First-principles data

ZrGeO<sub>4</sub> (space group I4<sub>1</sub>/a, No. 88)
functional: GLLB-SC
calculated minimum direct energy gap: 6.958 eV

C<sub>30</sub>H<sub>10</sub>F<sub>6</sub>N<sub>2</sub>O<sub>4</sub>S<sub>2</sub> (space group P2<sub>1</sub>/c, No. 14), at 2 GPa
functional: HSE06+D3(BJ)
calculated minimum direct energy gap: 1.399 eV

Na2BaSrB2O6 (space group Cm), +2% biaxial strain in the (100) plane
functional: HSE06 hybrid DFT
calculated minimum direct energy gap: 5.290 eV
total energy per atom referenced to zero strain: 4.075 meV/atom
mean biaxial stress (tension positive): 2.535 GPa

Rb<sub>2</sub>Cu<sub>2</sub>STe (space group Amm2, No. 38), -1.5% uniaxial strain along [010]
functional: EV93
calculated minimum direct energy gap: 1.744 eV

Cd<sub>5</sub>S<sub>2</sub>Se<sub>3</sub> (space group I4/mmm, No. 139), -3.6% uniaxial strain along [001], other dimensions held
functional: M11-L
calculated minimum direct energy gap: 1.656 eV

In<sub>7</sub>P<sub>4</sub>As<sub>3</sub> (space group R3m, No. 160), R3m order with 43% unlike pairs
functional: HSE06 hybrid DFT
calculated minimum direct energy gap: 0.920 eV
energy measured from that of the R3m ordering with an unlike-pair fraction of 29%: 0.109 meV/atom

LiNbO3-type LiTaO<sub>3</sub>, +1% uniaxial strain along [1-100]
functional: HSE06 hybrid DFT
calculated minimum direct energy gap: 5.304 eV
direction-averaged hole mass m<sub>h</sub> (harmonic mean): 2.256 m_0
total energy per atom referenced to zero strain: 0.563 meV/atom
stress along the uniaxial loading direction (positive for tension): 2.125 GPa
observed: unstrained LiTaO3 (R3c): smallest direct gap = 4.9 eV (298 K)

Sn<sub>3</sub>GeO<sub>8</sub> (space group Immm, No. 71), -1.6% biaxial strain in the (001) plane
functional: HSE06 hybrid DFT
calculated minimum direct energy gap: 3.355 eV
median photon energy of the optical transitions: 11.98 eV
total energy per atom referenced to zero strain: 11.98 meV/atom
mean biaxial stress (tension positive): -10.55 GPa

strontium cadmium oxide (Sr<sub>3</sub>Cd<sub>2</sub>O<sub>5</sub>) (space group Immm, No. 71)
functional: r2SCAN meta-GGA
calculated minimum direct energy gap: 0.748 eV

KNaLiCu<sub>3</sub>P<sub>2</sub> (space group R3m, No. 160)
functional: HSE06 hybrid DFT
calculated minimum direct energy gap: 1.215 eV
median photon energy of the optical transitions: 3.307 eV

CH<sub>3</sub>N<sub>3</sub>O<sub>2</sub>Se (space group P-1, No. 2), +1.6% biaxial strain in the (010) plane, other dimensions held
functional: HSE06+D3
calculated minimum direct energy gap: 5.185 eV

coesite (SiO2) (space group C2/c), +2% biaxial strain in the (100) plane, other dimensions held
functional: HSE06 hybrid DFT
calculated minimum direct energy gap: 7.446 eV
median photon energy of the optical transitions: 15.42 eV
observed: unstrained SiO2 (P42/mnm): optical gap = 8.75 eV (single crystal, 290 K, optical absorption threshold)

ytterbium strontium titanium oxide (YbSrTi<sub>2</sub>O<sub>6</sub>) (space group I-42m, No. 121), at 4 GPa
functional: DFT (PBEsol)
remark: 4f levels left out
calculated minimum direct energy gap: 2.353 eV

magnesium cadmium selenide (MgCdSe<sub>2</sub>) (space group Cm, No. 8)
functional: HSE06 hybrid DFT
calculated minimum direct energy gap: 2.454 eV

Pb<sub>2</sub>HgO<sub>2</sub>Cl<sub>2</sub> (space group C2/m, No. 12)
functional: HSE06 hybrid DFT
calculated minimum direct energy gap: 3.355 eV
median photon energy of the optical transitions: 7.404 eV

Ga<sub>4</sub>Al<sub>2</sub>P<sub>3</sub>As<sub>3</sub> (space group Pm, No. 6), +3.6% uniaxial strain along [100], other dimensions held
functional: PBEsol+D3(BJ)
calculated minimum direct energy gap: 1.027 eV

lead scandium tantalum oxide (Pb<sub>2</sub>ScTaO<sub>6</sub>) (space group Pmm2, No. 25), on the lattice of Pb2FeTaO6
functional: HSE06 hybrid DFT
calculated minimum direct energy gap: 3.774 eV

Ti3S2SeTe3 (space group R3), on the lattice of Hf3S2SeTe3
functional: r2SCAN+D3(BJ)
remark: doubtful: the gap is so narrow that the bands may be crossed or inverted
calculated minimum direct energy gap: 0.276 eV

GaAl<sub>6</sub>Sb<sub>4</sub>As<sub>3</sub> (space group R3m, No. 160), +3% biaxial strain in the (0001) plane
functional: revTPSS
calculated minimum direct energy gap: 0.320 eV

Sc3BP4 (space group R3m), on the lattice of Al3BP4
functional: HSE06 hybrid DFT
calculated minimum direct energy gap: 1.590 eV

Bi2InO4F (space group C2/m), -0.8% biaxial strain in the (001) plane
functional: PBEsol+D3(BJ)
calculated minimum direct energy gap: 2.182 eV

barium gallium telluride (BaGa<sub>2</sub>Te<sub>4</sub>) (space group Cccm, No. 66)
functional: HSE06@PBE
calculated minimum direct energy gap: 1.328 eV

lead cadmium telluride (Pb<sub>6</sub>CdTe<sub>7</sub>) (space group I4/mmm, No. 139)
functional: GW (G₀W₀@r2SCAN)
calculated minimum direct energy gap: 1.268 eV

In<sub>2</sub>Al<sub>4</sub>As<sub>3</sub>P<sub>3</sub> (space group P3m1, No. 156)
functional: revPBE0
calculated minimum direct energy gap: 2.639 eV

indium sulfide (In<sub>6</sub>S<sub>7</sub>) (space group P2<sub>1</sub>/m, No. 11), -0.75% biaxial strain in the (001) plane
functional: BEEF-vdW
calculated minimum direct energy gap: 0.342 eV
observed: unstrained In6S7 (P21/m): band gap = 0.64 eV (single crystal, electrical conductivity and Hall coefficient against temperature)

C<sub>10</sub>H<sub>4</sub>N<sub>4</sub>S<sub>4</sub> (space group P2<sub>1</sub>/c, No. 14), at 2 GPa
functional: r2SCAN+rVV10
calculated minimum direct energy gap: 1.499 eV
observed: C10H4N4S4 (P21/c) at ambient pressure: optical gap = 2.61 eV (powder, diffuse reflectance)

MgAsF<sub>5</sub> (space group Immm, No. 71)
functional: r2SCANh
calculated minimum direct energy gap: 4.073 eV

cadmium aluminum chloride (CdAlCl<sub>5</sub>) (space group Immm, No. 71)
functional: HSE12
calculated minimum direct energy gap: 3.474 eV

Ca<sub>2</sub>H<sub>3</sub>Br (space group P-3m1, No. 164), +0.8% uniaxial strain along [0001]
functional: r2SCAN meta-GGA
calculated minimum direct energy gap: 2.559 eV

lanthanum indium sulfide (LaInS<sub>2</sub>) (space group R-3m, No. 166), +3% biaxial strain in the (0001) plane, other dimensions held
functional: TASK
calculated minimum direct energy gap: 3.403 eV

Hg<sub>4</sub>Zn<sub>2</sub>S<sub>3</sub>Te<sub>3</sub> (space group P3m1, No. 156), at 3 GPa
functional: B3LYP
calculated minimum direct energy gap: 0.608 eV

Ba5Hf4S13 (space group I4/mmm)
functional: r2SCAN meta-GGA
calculated minimum direct energy gap: 1.340 eV